| compound | symmetry | theory | remark | result | experimental value |
|---|---|---|---|---|---|
| inverse Heusler Fe₂NiSi | - | r2SCAN meta-GGA | - | largest atomic moment 2.90 μB; magnetisation 1.42 T; size of the spin polarisation at Fermi level 20 % | saturation moment per atom 1.025 μB (inverse Heusler, Hg2CuTi type, SQUID magnetometry) |
| La2NiTcO6 | P21/c | r2SCAN+U | - | largest atomic moment 1.68 μB; magnetisation 0.00 T; lead of parallel spins over the best other order -14 meV per magnetic atom | - |
| VBr2 | Fd-3m | r2SCAN+U | - | largest atomic moment 2.59 μB; magnetisation 0.00 T; lead of parallel spins over the best other order -9 meV per magnetic atom | - |
| NaBiMn2O6 | R3 | r2SCAN+U | - | largest atomic moment 2.73 μB; magnetisation 0.65 T; size of the spin polarisation at Fermi level 100 %; lead of parallel spins over the best other order 10 meV per magnetic atom | - |
| Cs₄Ni₃IrO₈ | C2/m, No. 12 | r2SCAN meta-GGA | - | largest atomic moment 0.64 μB; magnetisation 0.00 T; lead of parallel spins over the best other order -5 meV per magnetic atom | - |
| RbNiO₂ | C2/m, No. 12 | r2SCAN+rVV10 | the magnetic order is undecided | largest atomic moment 0.71 μB; magnetisation 0.16 T | - |
| CrAlSi | P4/nmm, No. 129 | r2SCAN meta-GGA | - | largest atomic moment 1.16 μB; magnetisation 0.00 T; size of the spin polarisation at Fermi level 0.0 %; lead of parallel spins over the best other order -4 meV per magnetic atom | - |
| NbI₃ | P6₃/mcm, No. 193 | r2SCAN+rVV10 | - | largest atomic moment 1.24 μB; magnetisation 0.13 T; size of the spin polarisation at Fermi level 75 %; lead of parallel spins over the best other order 16 meV per magnetic atom | - |
| NaMn₇O₁₂ | Im3̄, No. 204 | r2SCAN meta-GGA | - | largest atomic moment 3.33 μB; magnetisation 1.56 T; size of the spin polarisation at Fermi level 100 % | - |
| K₅Fe₂P₄ | C2, No. 5 | r2SCAN meta-GGA | - | largest atomic moment 2.59 μB; magnetisation 0.00 T; lead of parallel spins over the best other order -235.3 meV per magnetic atom | - |
| Cu₂MnF₆ | P2₁/c, No. 14 | r2SCAN+U | the magnetic order is undecided | largest atomic moment 4.09 μB; magnetisation 0.33 T; lead of parallel spins over the best other order -59 meV per magnetic atom | - |
| Al₃VO₆ | P1̄, No. 2 | r2SCAN+U | - | largest atomic moment 1.49 μB; lead of parallel spins over the best other order -17.9 meV per magnetic atom | - |
| Na₃Sr₃FeAs₄ | P6₃mc, No. 186 | r2SCAN meta-GGA | - | largest atomic moment 3.38 μB; magnetisation 0.00 T; lead of parallel spins over the best other order -109 meV per magnetic atom | - |
| Na₂FeGeS₄ | I4̄, No. 82 | r2SCAN meta-GGA | - | largest atomic moment 3.30 μB; magnetisation 0.25 T; lead of parallel spins over the best other order 4 meV per magnetic atom | - |
| Sr₂CuO₂I₂ | I4/mmm, No. 139 | r2SCAN+rVV10 | - | largest atomic moment 0.50 μB; magnetisation 0.00 T; lead of parallel spins over the best other order -75 meV per magnetic atom | - |
| CrFe2SnGe2 | Cmmm | r2SCAN meta-GGA | - | largest atomic moment 2.24 μB; magnetisation 0.73 T; size of the spin polarisation at Fermi level 12 %; lead of parallel spins over the best other order 9 meV per magnetic atom | - |